Se2S (space group C2) (+1.2% biaxial strain in the (010) plane) was studied in r2SCAN+D3(BJ), where its theoretical E_g (direct) equals 1.565 eV.

Cu2SiSTeSe (space group P21) was studied in PBEsol, where its speed of sound (shear waves, polycrystal) equals 2.416 km s⁻¹ and its θ_D from the mean sound velocity equals 293.7 K.

Ba2SeH2 (space group I4/mmm) was studied in PBEsol, where its theoretical E_g (direct) equals 2.045 eV.

Within LDA, silver cadmium aluminum telluride (AgCd2AlTe4) (space group I-42m) (remark: without LO-TO splitting) is found to have a maximum zone-center phonon frequency (no LO-TO splitting) of 303 cm⁻¹.

Within PET-OMat-S (machine-learned potential), barium strontium zinc sulfide (Ba3SrZn2S6) (space group Cm) is found to have a wavenumber of the lowest-lying optical phonon at the Brillouin zone centre (negative if imaginary) of -62.34 cm⁻¹.

the W-Mo-Ru-Cu compound WMoRuCu (space group Pmm2) was studied in HISS+SOC, where its theoretical E_gap equals 0.00 eV.

Within PBEsol, BaLiCuSi (space group R3m) (on the lattice of BaPdCuSi) is found to have a 300 K lattice-scattering resistivity in the basal plane of 29.83 uOhm cm, a ρ_c (phonon-limited, 300 K) of 94.18 uOhm cm, a λ of 0.454 and an electron MFP at 300 K of 6.039 nm.

Cd4MgSe4Te (space group Imm2) was studied in mBEEF (remark: doubtful), where its hole conductivity effective mass (directional harmonic mean) equals 0.372 mₑ.

gallium aluminum nitride (GaAl3N4) (space group P-43m) (under biaxial strain of +0.75% in the (001) plane) was studied in PBEsol, where its cell volume per atom equals 10.8 Å^3/atom.

When unstrained Co2MnGa (Fm-3m) is measured, the saturation moment per atom is 1.02 μB. Heusler Co2MnGa (space group Fm-3m) (under biaxial strain of +1% in the (111) plane) was studied in PBEsol, where its net spin moment equals 1.02 μ_B/atom.

Within PET-OMAD-S (machine-learned potential), cesium potassium palladium hydride (CsKPdH2) (space group I4mm) is found to have a cell volume per atom of 23.6 Å^3/atom.

In experiments on SiC (R3m) at ambient pressure, the volume is 10.35 Å³/atom (diffraction). Within non-SCC DFTB (tight binding), silicon carbide (space group I212121) (under 5 GPa pressure) is found to have a cell volume per atom of 11.7 Å^3/atom.

Within r²SCAN, barium aluminum silicide (BaAl3Si) (space group I4mm) is found to have a ρ(300 K) of 26.0 uOhm cm.

strontium zirconium oxide (Sr6ZrO8) (space group Fm-3m) (under 2 GPa pressure) was studied in PBEsol (remark: without LO-TO splitting), where its maximum zone-center phonon frequency (no LO-TO splitting) equals 569 cm⁻¹.

Li2PbGeS4 (space group I-42m) was studied in vdW-DF3-opt2, where its formation energy equals -0.95 eV/atom.

Within HSE06, Ag2Ga2S3Te (space group C2) (under biaxial strain of -1.5% in the (010) plane) is found to have a theoretical E_g (direct) of 1.915 eV, an energy difference ΔE with respect to the unstrained lattice of 2.291 meV atom⁻¹ and a mean biaxial stress (tension positive) of -1.049 GPa.

Within HSE06, AgGaSeTe (space group I212121) (on the lattice of AgAlSeTe) is found to have a theoretical E_g (direct) of 1.302 eV.

silver tin telluride (AgSn2Te3) (space group Immm) was studied in r²SCAN, where its d_max from Ag to its first coordination shell equals 3.078 angstrom.

Within HSE06, lead zinc tin selenide (Pb2ZnSnSe4) (space group R-3m) is found to have a theoretical density of 7.290 g/cm³, a mean nearest-neighbour distance of 2.921 angstrom, a lattice parameter a of 4.178 angstrom, a lattice constant c of 41.34 angstrom and a mean distance d_avg of the 6 nearest atoms from the Zn site of 2.773 angstrom.

LiHF (space group C2/m) was studied in PBEsol, where its formation energy equals -1.94 eV/atom.

InCdBiBr5Cl (space group P1) was studied in PBEsol, where its cell volume per atom equals 34.2 Å^3/atom.

Within r²SCAN, potassium magnesium telluride (K2MgTe2) (space group Ibam) (remark: without LO-TO splitting) is found to have a maximum zone-center phonon frequency (no LO-TO splitting) of 291 cm⁻¹.

Within PBEsol, the Zn-Ga compound ZnGa3 (space group I4/mmm) is found to have a theoretical E_gap of 0.00 eV.

lead metasilicate (space group Pm-3m) (under biaxial strain of -4.5% in the (001) plane) was studied in LC-ωPBE, where its theoretical E_g (direct) equals 8.027 eV.

the Ti-Nb-Pt compound Ti3NbPt2 (space group P4/mmm) was studied in PET-OMAD-S (machine-learned potential), where its maximum zone-centre vibrational frequency of the computational cell equals 279.5 cm⁻¹.

Experimentally, unstrained GaS (β) has a band gap of 2.5 eV (indirect). Within PBEsol, gallium(II) sulfide (space group Pnnm) (+1% strain applied along the [100] axis) is found to have a theoretical E_gap of 1.84 eV.

magnesium tin zinc telluride (MgSnZn2Te4) (space group I-4) (fixed CdSnZn2Te4 cell) was studied in r²SCAN, where its wavenumber of the lowest-lying optical phonon at the Brillouin zone centre (negative if imaginary) equals 36.02 cm⁻¹.

titanium gallium nitride (Ti3GaN2) (space group P63/mmc) was studied in PBEsol, where its ρ(300 K) equals 63.4 uOhm cm.

Mg2Cd2Se3Te (space group Pm) was studied in r²SCAN, where its wavenumber of the lowest-lying optical phonon at the Brillouin zone centre (negative if imaginary) equals 31.74 cm⁻¹, its relative permittivity ε_r (electronic contribution, averaged over directions) equals 5.444 and its isotropically averaged refractive index n(λ → ∞) equals 2.333.

Within r2SCAN+D3(BJ), strontium titanium vanadium oxide (SrTiV2O8) (space group P-3m1) is found to have a m_e* of 1.08 mₑ.

Within PBEsol, Sc2Hf2O5Se2 (space group I4/mmm) is found to have a single-crystal elastic constant C13 of 102.0 GPa, a single-crystal elastic constant C33 of 228.4 GPa, a single-crystal elastic constant C44 of 32.54 GPa, a ν_H of 0.332, a polycrystalline longitudinal sound velocity of 5.559 km s⁻¹ and a speed of sound (shear waves, polycrystal) of 2.791 km s⁻¹.

mercury zinc selenide (HgZn7Se8) (space group P3m1) was studied in TASK, where its theoretical E_gap equals 1.56 eV.